Compound, Space group, System, lab value, Method, Remark, Result
Ni9 Ti1 Zr2, P4/mmm, "neutral Zr-on-Ni antisite (ZrNi) (site 3 of 4), 48-atom cell", -, DFT-r2SCAN, "doubtful: the average over energy may be far from the value at the Fermi level itself, and can even change the other way", density of states within about 0.4 eV of the Fermi level 0.319 states/eV per atom
Al1 Mg6 Zn1, C2/m, "neutral Zn self-interstitial (Znᵢ), 32-atom cell, from the pure elements", -, mBEEF, doubtful: it includes the strain energy of another functional's geometry, defect formation energy 0.8 eV
Ti2Co2Cu, P4/mbm, "(101) surface, 10.5 Å film", -, DFT-HSE06, -, density of states within about 0.2 eV of the Fermi level 0.432 states/eV per atom
B1 Ni2 Rh1 Sc1, P4/mmm, -, -, DFT-r2SCAN, -, lattice constant a 3.900 Å; lattice constant c 4.066 Å
scheelite-type BaMoO₄, -, "Mn-on-Mo substitution (MnMo), 1 in 4", -, r2SCAN+rVV10, doubtful: it includes the strain energy of another functional's geometry, substitution energy 3.5 eV
GaAl4N5, I-4, -, -, DFT-r2SCAN, -, volume 11 Å³/atom
Ga6 Rh4 Y1, P-6m2, "Au-on-Rh substitution (AuRh) (10-fold site), 1 in 12", -, optB88-vdW, doubtful: it includes the strain energy of another functional's geometry, substitution energy 0.5 eV
Co1 Ni4 Pt2, C2/m, -, -, DFT-PBEsol, -, density of states within about 0.2 eV of the Fermi level 1.408 states/eV per atom; spin polarisation near the Fermi level -70.25 %; largest spin moment on one atom 1.849 μB
Yb3PbO, Pm-3m, "Sc substituting for Yb, 16.7% Sc", -, DFT-r2SCAN, doubtful, mean distance from the doped site to its 2 nearest neighbours 2.193 Å; change in volume per atom -4.064 %
Mg1 O3 Pt1, R3c, "Zn-on-Mg substitution (ZnMg), 1 in 8", -, DFT-PBEsol, -, computed widest gap near the Fermi level 1.155 eV; computed gap between filled and empty levels 1.155 eV
Ga1 Mg1 Sc1, Pnma, -, -, DFT-r2SCAN, -, lattice constant a 6.825 Å; lattice constant b 4.260 Å; lattice constant c 8.257 Å; density 3.845 g/cm³; mean distance to the nearest neighbour 2.755 Å; shortest distance between two atoms 2.702 Å
Ir3 Ru3 V2, Pm, "neutral Ru-on-vanadium antisite (Ru_{V}) (site 1 of 2), 32-atom cell, from the pure elements", -, SevenNet-l3i5 (machine-learned potential), -, defect formation energy 0.9 eV
rutile-type SiO₂, -, "Pb-on-Si substitution (PbSi), 1 in 16", "undoped SiO2 (P42/mnm): optical gap = 8.75 eV (single crystal, 290 K, optical absorption threshold)", GW (G0W0 from r2SCAN), -, computed widest gap near the Fermi level 5.775 eV; computed gap between filled and empty levels 5.775 eV
C1 Hf2 N4(10-11) surface, P-3m1, 14.2 Å film, -, WC, -, ionization energy 5.6 eV
Nb6W, C2/m, -, -, BEEF-vdW, -, density of states within about 0.4 eV of the Fermi level 1.253 states/eV per atom
Al7 Ba2 Zn1, P-4m2, "neutral Ba vacancy (VBa), 40-atom cell", -, DFT-HSE06, -, density of states within about 0.4 eV of the Fermi level 0.300 states/eV per atom
Hf1 Se3 Te1 Zr1, C2/m, "2D sheet, 2 layers", -, rVV10, "doubtful: differences from other cells or methods may come from unequal k-meshes, smearings or other settings", cleavage energy 0.4 J/m2
Pt4 V1, I4/m, -, -, r2SCAN+SOC, -, density of states within about 0.2 eV of the Fermi level 1.044 states/eV per atom
As1 C1 Zr3, Cmcm, "Si-on-As substitution (SiAs), 1 in 6", -, DFT-PBEsol, -, density of states within about 0.4 eV of the Fermi level 0.476 states/eV per atom
C2 Ti1 V2, Immm, "N-on-C substitution (N_{C}), 12.5% N", -, PBEsol+DMFT, -, largest lasting moment of a d shell in the paramagnet 0.116 μB; largest instantaneous moment of a d shell 1.771 μB
Pd5 Ta1 Zn4, P4/mmm, -, -, DFT-r2SCAN, -, density of states within about 0.2 eV of the Fermi level 0.317 states/eV per atom
Ag4 O4 Si1(001) surface, P4₂/n, 4.6 Å film, -, DFT-HSE06, -, computed smallest direct gap 1.670 eV
Mn2IrSi, F-43m, "(110) surface, 8.1 Å film", -, DFT (LDA), doubtful, density of states within about 0.2 eV of the Fermi level 0.929 states/eV per atom; spin polarisation near the Fermi level -1.70 %; largest spin moment on one atom 3.276 μB
CrB-type YSi, -, -, -, DFT-PBEsol, -, density of states within about 0.4 eV of the Fermi level 0.544 states/eV per atom
Ge2 Sn1 Sr2, P4/mbm, "neutral Ge-on-Sn antisite (GeSn), 30-atom cell", -, DFT-PBEsol, doubtful: the cell's symmetry or starting geometry may have kept it from a lower structure, density of states within about 0.4 eV of the Fermi level 0.455 states/eV per atom
Cu2 Hg1 S4 Si1, Pmn2₁, "Sn-on-Si substitution (SnSi), 1 in 4", -, DFT-HSE06, -, lattice constant a 7.698 Å; lattice constant b 6.582 Å; lattice constant c 6.335 Å; mean distance from the doped site to its 4 nearest neighbours 2.398 Å; change in volume per atom 2.632 %
Co5 Mn6 Pt1(001) surface, Immm, 18.2 Å film, -, DFT-PBEsol, -, net moment 2.1 μB/atom
K2IrBr6, Fm-3m, -, -, BEEF-vdW, -, density of states within about 0.2 eV of the Fermi level 0.916 states/eV per atom
La2Ni2AsP, P-6m2, "neutral Ni vacancy (next to 3 P), 24-atom cell, from the pure elements", -, DFT-PBEsol, -, defect formation energy 1.0 eV
Ag3 Mg3 Zn2(100) surface, Immm, 6.7 Å film, -, DFT-HSE06, -, computed band gap 0.0 eV
Mn1 Ru4 V5, P4/mmm, -, -, SevenNet-0 (machine-learned potential), -, shear modulus (Hill average) 53.93 GPa; Young's modulus (Hill average) 150.1 GPa; elastic constant C11 290.7 GPa; elastic constant C12 203.8 GPa; elastic constant C13 203.5 GPa; elastic constant C33 272.7 GPa
Ce1 K1 Se4(100) surface, P4/nbm, 6.3 Å film, -, DFT-r2SCAN, -, net moment 0.2 μB/atom